Benchmark for Mo2C (Pbcn)

### Density
| source | value | notes |
|---|---|---|
| DFT (r2SCAN) | 9.09 g/cm³ | calculated |
| DFT (PBE) | 9.036 g/cm³ | calculated |
| r2SCAN+rVV10 | 9.15 g/cm³ | calculated |
| DFT (PBEsol) | 9.266 g/cm³ | calculated |
| DFT (LDA) | 9.4 g/cm³ | calculated |
| experiment | 9.18 g/cm³ | orthorhombic, 298 K |
| experiment | 8.9 g/cm³ | α |
| experiment | 9.06 g/cm³ | α, orthorhombic, X-ray density |

### Young's modulus
| source | value | notes |
|---|---|---|
| DFT (r2SCAN) | 401 GPa | calculated |
| DFT (LDA) | 428 GPa | calculated |
| r2SCAN+rVV10 | 409 GPa | calculated |
| experiment | 351 GPa | ultrasonic pulse-echo |

### Debye temperature
| source | value | notes |
|---|---|---|
| DFT (r2SCAN) | 595 K | calculated |
| experiment | 473 K | α-Mo2C, orthorhombic, carbon ordered, calorimetric |
| experiment | 559 K | polycrystal, from elastic constants, ultrasonic pulse-echo |

### Bulk modulus
| source | value | notes |
|---|---|---|
| r2SCAN+rVV10 | 315 GPa | calculated |
| DFT (r2SCAN) | 308 GPa | calculated |
| DFT (LDA) | 330 GPa | calculated |
| experiment | 307 GPa | by high-pressure x-ray diffraction |

### Resistivity at 300 K
| source | value | notes |
|---|---|---|
| DFT (r2SCAN) | 34 μΩ cm | calculated |
| experiment | 71 μΩ cm | orthorhombic |
| experiment | 57 μΩ cm | orthorhombic |

### Superconducting temperature
| source | value | notes |
|---|---|---|
| DFT (r2SCAN) | 6.3 K | calculated |
| r2SCAN, by McMillan's formula | 6.9 K | calculated |
| anisotropic Eliashberg theory in r2SCAN | 7.1 K | calculated |
| r2SCAN, by Allen and Dynes formula | 7.2 K | calculated |
| isotropic Eliashberg theory in r2SCAN | 6.3 K | calculated |
| experiment | 2.68 K | by resistivity, on a polycrystal |
| experiment | 4 K | orthorhombic |
| experiment | 4.05 K | orthorhombic, excess carbon present |
| experiment | 3.2 K | by magnetisation measurements, on a powder |

### Thermal expansion at 300 K
| source | value | notes |
|---|---|---|
| DFT (r2SCAN) | 5.2 10⁻⁶/K | calculated |
| experiment | 7.8 10⁻⁶/K | β, orthorhombic |

### Band gap
| source | value | notes |
|---|---|---|
| hybrid DFT (HSE06) | 0.00 eV | calculated |
| DFT (r2SCAN) | 0.00 eV | calculated |
| HISS | 0.00 eV | calculated |
| revPBE | 0.00 eV | calculated |
| OFR2 | 0.00 eV | calculated |
| PBEsol+DMFT | 0.00 eV | calculated |
| DFT (PBE) | 0.00 eV | calculated |
| optB88-vdW | 0.00 eV | calculated |
| BLYP | 0.00 eV | calculated |
| r2SCAN+SOC | 0.00 eV | calculated |
| DFT (PBEsol) | 0.00 eV | calculated |
| PW91 | 0.00 eV | calculated |
| DFT (LDA) | 0.00 eV | calculated |
| LDA (VWN) | 0.00 eV | calculated |
| experiment | 0 eV | a metal, no gap |

### Transverse speed of sound
| source | value | notes |
|---|---|---|
| DFT (r2SCAN) | 4.15 km/s | calculated |
| experiment | 3.905 km/s | polycrystal, ultrasonic pulse-echo |

### Longitudinal speed of sound
| source | value | notes |
|---|---|---|
| DFT (r2SCAN) | 7.54 km/s | calculated |
| experiment | 6.906 km/s | polycrystal, ultrasonic pulse-echo |